DFT results

When WTi3Si4 (Pmm2) is calculated with PET-MAD-S 1.6 (machine-learned potential), the volume is 14.6 Å³/atom.
We ran PET-OMAD-S (machine-learned potential) on ordered Ta0.8Nb0.2C (I4/mmm, no. 139) (under an applied pressure of 2 GPa) and found that its volume is 10.9 Å³/atom.
We ran DFT (r2SCAN) on ordered Cd0.5Mg0.5S0.5Se0.5 (P3m1, no. 156) (under an applied pressure of 4 GPa) and found that its lattice constant a is 4.085 Å, its lattice constant c is 6.680 Å, its density is 4.263 g/cm³, its mean distance to the nearest neighbour is 2.475 Å and its mean distance from the Mg site to its 4 nearest neighbours is 2.460 Å.
We ran RPBE on AuFeSe2 (Amm2, no. 38) and found that its density of states within about 0.4 eV of the Fermi level is 0.546 states/eV per atom, its spin polarisation near the Fermi level is -43.63 % and its largest spin moment on one atom is 2.925 μB.
When ordered GeS0.125Se0.875 (Pm, no. 6) is calculated with rev-vdW-DF2, the calculated smallest direct gap is 0.905 eV.
We ran DFT-PBE on CsRbMg2Br6 (P-6m2) (on the lattice of CsRbMg2Cl6) and found that its calculated smallest direct gap is 4.231 eV.
When CuSn2CdO4 (Pm, no. 6) is calculated with DFT-PBE, the volume is 18.7 Å³/atom.
We ran DFT-PBE on NiSn4 (Ccce, no. 68) (remark: doubtful) and found that its density of states within about 0.2 eV of the Fermi level is 0.388 states/eV per atom.
When Cd5HgS3Se3 (Cm, no. 8) (+2% isotropic strain within the (001) plane) is calculated with DFT-PBEsol, the volume is 27.0 Å³/atom.
We ran DFT-PBE on ordered ZnSn0.5Si0.5O3 (R3, no. 146) and found that its lattice constant a is 5.130 Å, its lattice constant c is 13.44 Å, its density is 6.077 g/cm³, its mean distance to the nearest neighbour is 1.885 Å, its shortest distance from Zn to its first shell of neighbours is 1.988 Å and its longest distance from Zn to its first shell of neighbours is 2.012 Å.
We ran DFT (r2SCAN) on HfZr (P-6m2) (at 3 GPa) and found that its calculated band gap is 0.00 eV.
We ran DFT-PBE on L12 Fe3Ga (Pm-3m, no. 221) and found that its volume is 12.2 Å³/atom. Experiment gives it a volume of 12.45 Å³/atom (diffraction).